Calculated properties

OFR2 run on Co3Mn (Pm-3m) (remark: doubtful) finished: volume per atom = 10.5 Å3/atom
PET-OMat-S (machine-learned potential) run on Ca3S4Sr (P4/mmm), ε_[110] = -1.5%, uniaxial finished: volume per atom = 24.3 Å3/atom
MACE-MPA-0 (machine-learned potential) run on Ag3RbTe2 (P-3m1), under biaxial strain of +1.6% in the (0001) plane (remark: doubtful: it relaxed to a cell whose proportions differ from the given one's by over 8%) finished: volume per atom = 38.7 Å3/atom [observed: unstrained Ag3RbTe2 (C2/m): volume 28.47 Å³/atom (diffraction)]
r2SCAN meta-GGA run on CCu2Ni6 (Fm-3m) finished: volume per atom = 10.2 Å3/atom
HSE06 hybrid DFT run on CuGdO2 (P63/mmc) finished: volume per atom = 16.1 Å3/atom
HISS+SOC run on Na2LiInI4 (I4/mmm) finished: volume per atom = 35.0 Å3/atom
r2SCAN+D4+SOC run on GaInSeTe (P3m1) finished: volume per atom = 30.3 Å3/atom
r2SCAN meta-GGA run on AsB3PSb (Imm2) finished: volume per atom = 14.4 Å3/atom
r2SCAN meta-GGA run on Li2O4RhSc (P2/m) finished: volume per atom = 9.6 Å3/atom
AM05 run on NbIr3 (Pm-3m), +2.25% biaxial strain in the (001) plane finished: volume per atom = 15.0 Å3/atom [observed: unstrained NbIr3 (Pm-3m): volume 14.72 Å³/atom (diffraction)]
SevenNet-l3i5 (machine-learned potential) run on C2V2W (R-3m) finished: volume per atom = 11.1 Å3/atom
HSE06 hybrid DFT run on AgSe2Y (C2/m) finished: volume per atom = 26.4 Å3/atom
PET-OMat-S+D3(BJ) (machine-learned potential) run on Li3S3SbSe (Cm) finished: volume per atom = 21.5 Å3/atom
HSE06 hybrid DFT run on AlCuTa2 (I4/mmm) finished: volume per atom = 15.7 Å3/atom
GFN1-xTB (tight binding) run on AlGaIn2P4 (P3m1), under 4 GPa finished: volume per atom = 22.8 Å3/atom
DFT-LDA run on AlAs2Ga3P2 (R3m), under biaxial strain of +3% in the (11-20) plane finished: volume per atom = 21.9 Å3/atom
r2SCAN meta-GGA run on AgZn5 (P4/mmm) finished: volume per atom = 14.7 Å3/atom
rev-vdW-DF2 run on MoS2Se2Sn (Pm) finished: volume per atom = 23.1 Å3/atom
GGA-PBEsol run on B2Rh2Y (Fddd) finished: volume per atom = 14.0 Å3/atom
DFT-LDA run on S4Te2Ti3 (P-3m1) finished: volume per atom = 20.0 Å3/atom
rigid-ion Morse (force field) run on CaO3Sn (Imma) finished: volume per atom = 12.5 Å3/atom [observed: CaO3Sn (Pm-3m): volume 10.97 Å³/atom (diffraction)]
SevenNet-0 (machine-learned potential) run on Cr4Nb2W3 (P-3m1) finished: volume per atom = 14.5 Å3/atom
r2SCAN meta-GGA run on AgBr2Cl4Fr2Sc (I4/mmm) finished: volume per atom = 30.9 Å3/atom
r2SCAN+D3(BJ) run on Cd3HgZn2Te6 (P3m1) finished: volume per atom = 32.4 Å3/atom